Formula  Space group  System  Functional  Remark  Result  experiment
monoclinic Li4GeCO6  C2, #5  under 16 GPa  r2SCAN  doubtful  electron effective mass 1.60 electron masses  -
orthorhombic CsCu2Br3  Cmcm, #63  -  r2SCAN  -  electron effective mass 0.35 electron masses  -
Ag3Sn  Pm-3m  on the lattice of Pt3Sn  MACE-MPA-0 (machine-learned potential)  -  lowest optical phonon at the zone centre (negative if imaginary) 117.2 cm⁻¹  -
trigonal NiGe2  P-3m1, #164  -  PBEsol  -  density of states within about 0.2 eV of the Fermi level 0.352 states/eV per atom  -
SnSSe  P2/m  +3% uniaxial strain along [001]  PBE+D3(BJ)  -  energy relative to the unstrained cell 6.408 meV/atom; uniaxial stress, positive in tension 2.811 GPa  -
monoclinic PdPtGeSi  Pm, #6  -  r2SCAN  -  volume 16 Å³ per atom  -
ε-InSe  P-6m2  -2.4% biaxial strain in the (0001) plane  GW (G0W0 from PBE)  -  calculated band gap 1.4 eV  unstrained InSe (P-6m2): band gap 1.31 eV (4 K, near-band-edge photoluminescence peak)
In3AsSb2  Cm  P1 order with 50% unlike pairs  SevenNet-l3i5 (machine-learned potential)  -  energy relative to the Imm2 order 4.880 meV/atom  -
orthorhombic Zr2Ti2CrN5  Immm, #71  +3% uniaxial strain parallel to [100]  PET-OMat-S (machine-learned potential)  -  volume 11 Å³ per atom  -
RuNiCu4Al6  P2/m  -  PBEsol  -  density of states within about 0.4 eV of the Fermi level 0.318 states/eV per atom  -
trigonal ordered InP0.5As0.5  P3m1, #156  -1% uniaxial strain parallel to [0001]  GFN1-xTB (tight binding)  -  lowest optical phonon at the zone centre (negative if imaginary) 29.52 cm⁻¹  -
orthorhombic CoAu2Ag  Pmm2, #25  +1% biaxial strain parallel to (001)  MACE-MPA-0 (machine-learned potential)  -  volume 17 Å³ per atom  -
tetragonal K5NI2  P4/mmm, #123  -  PBEsol  doubtful: it includes the strain energy of another functional's geometry  formation energy -0.5 eV per atom  -
AlB2-type TaB2  P6/mmm, #191  shear strain of +3.38% between the [11-20] and [1-100] directions  PET-MAD-S 1.6 (machine-learned potential)  -  lowest optical phonon at the zone centre (negative if imaginary) 398.8 cm⁻¹  -
ordered W0.25Mo0.75S2  -  2D form, uniaxial ε = +3% along the shortest lattice translation  GFN1-xTB (tight binding)  -  hole mass (harmonic mean over directions) 1.075 m_e; energy relative to the unstrained cell 6.934 meV/atom; uniaxial stress, positive in tension 2.329 N/m  -
tetragonal HgSnSeTe  P4/mmm, #123  -  PET-MAD-S 1.6 (machine-learned potential)  -  volume 28 Å³ per atom  -
monoclinic ordered Sn0.1Si0.4Ge0.5  Cm, #8  +3% uniaxial strain parallel to [001]  PBE  -  energy relative to the unstrained cell 8.748 meV/atom; uniaxial stress, positive in tension 4.025 GPa  -
monoclinic MoNi3Ge2Si2  Pm, #6  -  MACE-MPA-0 (machine-learned potential)  -  volume 14 Å³ per atom  -
trigonal Al2NP  P3m1, #156  under 4.5 GPa  LDA  -  lattice constant a 3.403 Å; lattice constant c 16.98 Å; density 2.895 g/cm³; mean distance to the nearest neighbour 2.009 Å; shortest distance from N to its first shell of neighbours 1.855 Å; longest distance from N to its first shell of neighbours 2.017 Å  -
monoclinic YGaAlN3  Cm, #8  -  PBEsol  -  calculated smallest direct gap 2.408 eV  -
24R-SiC  R3m  +1% biaxial strain in the (0001) plane  Tersoff (force field)  -  energy relative to the unstrained cell 3.753 meV/atom; mean in-plane stress, positive in tension 5.702 GPa  -
monoclinic ZrHfCN  Cm, #8  in the TiHfCN lattice  PBE  -  density of states within about 0.2 eV of the Fermi level 0.219 states/eV per atom  -
rock-salt ZnO  -  -  GW (G0W0 from LDA)  -  calculated smallest direct gap 3.811 eV  ZnO (P63mc): band gap 3.25 eV
FeB-type TiSi  Pnma, #62  +1% uniaxial strain parallel to [010]  PBEsol  -  volume 15 Å³ per atom  -
orthorhombic ZrGeO4  Pmc2_1, #26  -  rigid-ion Morse (force field)  doubtful: it relaxed to a cell whose proportions differ from the given one's by over 8%  shear modulus (Hill average) 97.43 GPa; Young's modulus (Hill average) 248.2 GPa; Poisson's ratio (Hill average) 0.274; longitudinal speed of sound in a polycrystal 7.544 km/s; transverse speed of sound in a polycrystal 4.210 km/s; elastic Debye temperature 618.8 K  -
PdMnSb  I-4m2  on the lattice of CuMnSb  WC  -  density of states within about 0.4 eV of the Fermi level 0.438 states/eV per atom; largest spin moment on one atom 4.061 μB  unstrained PdMnSb (F-43m): ordered moment 3.95 μB (for Mn, XMCD sum rules)
monoclinic ordered TiSi0.75Ge0.25  P2/m, #10  -0.8% uniaxial strain parallel to [001]  PBEsol  -  lattice constant a 4.300 Å; lattice constant b 3.629 Å; lattice constant c 7.480 Å; density 4.967 g/cm³; mean distance to the nearest neighbour 2.594 Å; shortest distance from Ge to its first shell of neighbours 2.639 Å  -
tetragonal CuCdS2  P-4m2, #115  -  PBE  -  density 4.611 g/cm³; mean distance to the nearest neighbour 2.361 Å; lattice constant a 3.954 Å; lattice constant c 5.529 Å; mean distance from the Cd site to its 4 nearest neighbours 2.533 Å  -
CdMnTe2  Cm  +2.25% shear strain between [100] and [010]  LDA (VWN)  -  largest spin moment on one atom 4.094 μB  -
orthorhombic ordered Ge0.375Si0.625  Amm2, #38  -  PBEsol  doubtful: the gap is so narrow that the bands may be inverted  electron effective mass 0.34 electron masses  -
orthorhombic Ag7Cd  Cmmm, #65  -2% biaxial strain parallel to (010)  GFN1-xTB (tight binding)  -  volume 19 Å³ per atom  -
orthorhombic SrNiO2  Cmcm, #63  FM spin arrangement  LDA  -  density of states within about 0.4 eV of the Fermi level 0.441 states/eV per atom; spin polarisation near the Fermi level -18.89 %; largest spin moment on one atom 0.275 μB  -